DFT results

PBEsol gives Ba3ZrTi2O9 (Pmm2) a theoretical electronic band gap of 2.15 eV.
LAK gives cobalt ditelluride (No. 194) a theoretical electronic band gap of 0.00 eV. As measured, CoTe2 (Pnnm) has a band gap of 0 eV (a metal, no gap).
HSE03 predicts that Al2Ga3P5 (No. 160) has a theoretical electronic band gap of 2.15 eV.
GW (G0W0 from PBEsol) gives SiSe2 (P3121) (-1% biaxial strain in the (0001) plane) a theoretical electronic band gap of 2.18 eV. In experiments on unstrained SiSe2 (phase not stated), the band gap is 2.4 eV.
r²SCAN predicts that CoGe2NiTi2 (No. 31) has a theoretical electronic band gap of 0.00 eV.
GW (G0W0 from PBE) gives cubic BaCl2 (Fm-3m) (+1.5% uniaxial strain along [001], other dimensions held) a theoretical electronic band gap of 7.73 eV.
revPBE gives Ru3PtPdNi (Pmm2) a theoretical electronic band gap of 0.00 eV.
optB88-vdW gives S4Se4W3Zr (No. 187) (under biaxial strain of +2.4% in the (0001) plane) a theoretical electronic band gap of 0.00 eV.
r²SCAN predicts that cubic barium difluoride has a theoretical electronic band gap of 7.41 eV. In experiments on it, the band gap is 10.6 eV.
PBE gives Hf2N5Zr3 (No. 166) (under biaxial strain of -1.5% in the (0001) plane) a theoretical electronic band gap of 0.00 eV.
PBEsol gives AsIn2P (No. 115) (+2.25% strain along [001], no Poisson relaxation) a theoretical electronic band gap of 0.00 eV.
LDA predicts that FeMnNiPt (No. 65) (at 1.5 gigapascals) has a theoretical electronic band gap of 0.00 eV.
HSEsol predicts that AgAu2CuNa12O8 (No. 38) (-3% equibiaxial strain in (001), other strain components zero) has a theoretical electronic band gap of 3.03 eV.
PBE predicts that InGa2P3 (P3m1) has a theoretical electronic band gap of 0.71 eV.
HSE06+D3(BJ) gives divanadium pentoxide (No. 59) (constrained to the Ta2O5 lattice) a theoretical electronic band gap of 2.26 eV. Experiment gives unstrained V2O5 (Pmmn) a band gap of 2.06 eV (powder, diffuse reflectance).
HSE06+D3(BJ) predicts that SnZn5S6 (P3m1) has a theoretical electronic band gap of 0.98 eV.